Calculations on Cu₂LaO₂ScTe₂ (P4mm) (in the LaYCu₂O₂Te₂ lattice) with DFT (PBEsol) yield a computed smallest direct gap of 0.847 eV.
Calculations on gamma-indium monoselenide (R3m) with r2SCANh yield a computed smallest direct gap of 1.246 eV. Experiment gives it a smallest direct gap of 1.35 eV (rhombohedral).
With DD-r2SCANH, we obtain for AgSeTl (Pnma) ((010) biaxial strain, ε = -2.4%) a computed smallest direct gap of 1.229 eV.
With DD-r2SCANH+SOC, we obtain for Cl₂F₂La₂Se (R-3m) (uniaxial strain ε = +1.2% along [1-100]) a computed smallest direct gap of 4.548 eV.
Calculations on C₆N₆O₃ (P6₃/m) (at a pressure of 4 GPa) with rVV10 yield a computed smallest direct gap of 1.763 eV.
Calculations on strontium orthogermanate (Sr₂GeO₄) (P2₁/m) (at a pressure of 4 GPa) with TASK yield a computed smallest direct gap of 6.144 eV.
Calculations on Cd3Mg2S5 (I-4m2) with HSE06 hybrid DFT yield a computed smallest direct gap of 2.901 eV.
With HSEsol, we obtain for Ga₂InP₃ (I-4m2) ((001) biaxial strain, ε = +1.5%) a computed smallest direct gap of 1.840 eV.
With HSE06 hybrid DFT, we obtain for Si4Ge3Sn (Pm) a computed smallest direct gap of 0.406 eV.
With evGW0@r2SCAN, we obtain for Ga3Al2AsSb4 (Imm2) a computed smallest direct gap of 1.133 eV.
With B1WC, we obtain for Sc2GaN3 (Pmmn) (on the lattice of Sc2AlN3) a computed smallest direct gap of 1.756 eV.
With HSE06 hybrid DFT, we obtain for AgH₆Rb₂Rh (P-3m1) ((0001) biaxial strain, ε = -3%) a computed smallest direct gap of 3.416 eV.
Calculations on CeSnO4 (P4/mmm) (-4.5% biaxial strain in the (001) plane) with HISS yield a computed smallest direct gap of 3.035 eV, an energy relative to the unstrained cell of 86.72 meV/atom and a mean in-plane stress, positive in tension of -27.86 GPa.
With DD-RSH-CAM, we obtain for MgS₂Zn (P3m1) (+2.4% biaxial (0001) strain at constant perpendicular cell length) a computed smallest direct gap of 4.128 eV.
With sX-LDA, we obtain for BiLi₂Rb (R-3m) a computed smallest direct gap of 0.303 eV.
Calculations on TiO2(B) (C2/m) (+0.5% uniaxial strain along [001]) with HISS yield a computed smallest direct gap of 5.366 eV. When unstrained TiO2 (anatase, I41/amd) is measured, the smallest direct gap is 3.5 eV.
With HISS, we obtain for AuScSe₂ (R3m) a computed smallest direct gap of 2.169 eV.
With HSE06 hybrid DFT, we obtain for Al₃In₂N₅ (R-3m) a computed smallest direct gap of 3.626 eV.
With DD-r2SCANH, we obtain for HfIrLiSn (F-43m) a computed smallest direct gap of 2.838 eV.
Calculations on Cd₃HgS₂Te₂ (R3m) with HSE06 hybrid DFT yield a computed smallest direct gap of 0.512 eV.
Calculations on Tl2Pb2S3 (C2/m) (-2% biaxial strain in the (001) plane) with HSE06 hybrid DFT yield a computed smallest direct gap of 1.409 eV.
Calculations on Ge₂Se (Cmcm) (at a pressure of 2 GPa) with HISS (remark: doubtful) yield a computed smallest direct gap of 0.236 eV.
Calculations on SSeZr (P2₁/m) ((100) biaxial strain, ε = -0.75%) with DD-r2SCANH yield a computed smallest direct gap of 1.569 eV.
With HSE06 hybrid DFT, we obtain for Li₂MgSe₄Sn (I-4) a computed smallest direct gap of 2.817 eV. Experimentally, Li2MgSe4Sn (orthorhombic diamond-like, Pmn21) has a band gap of 2.62 eV (powder, 300 K, UV-vis-NIR diffuse reflectance).
Calculations on AlGa₂InP₄ (Pmm2) with DD-RSH-CAM yield a computed smallest direct gap of 2.336 eV.
Calculations on LaN₂OTa (Pmc2₁) with HISS+SOC yield a computed smallest direct gap of 2.942 eV. As measured, LaN2OTa (alloy, Imma) has a band gap of 2.0 eV (optical measurement).
With DFT (PBEsol), we obtain for GeSi₅ (I-4m2) a computed smallest direct gap of 0.494 eV.
Calculations on rutile SnO2 (P42/mnm) (-1% biaxial strain in the (110) plane) with r2SCAN meta-GGA yield a computed smallest direct gap of 1.939 eV. When SnO2 (P42/mnm) is measured, the band gap is 3.6 eV (n-type).
Calculations on α-BaO₈P₂Zr (C2/m) with HSE06 hybrid DFT yield a computed smallest direct gap of 6.252 eV.
With GW (G0W0@r2SCAN), we obtain for hexagonal barium bromide (uniaxial strain ε = +3% along [1-100]) a computed smallest direct gap of 6.008 eV.
With evGW0@r2SCAN, we obtain for Al₂As₅In₃ (R3m) (uniaxial [0001] strain of +4.5%, laterally clamped) a computed smallest direct gap of 0.594 eV.
With HSE06 hybrid DFT, we obtain for AgCl₄In (I-4) (at a pressure of 6 GPa) (remark: doubtful: it relaxed to a cell whose proportions differ from the given one's by over 8%) a computed smallest direct gap of 3.682 eV.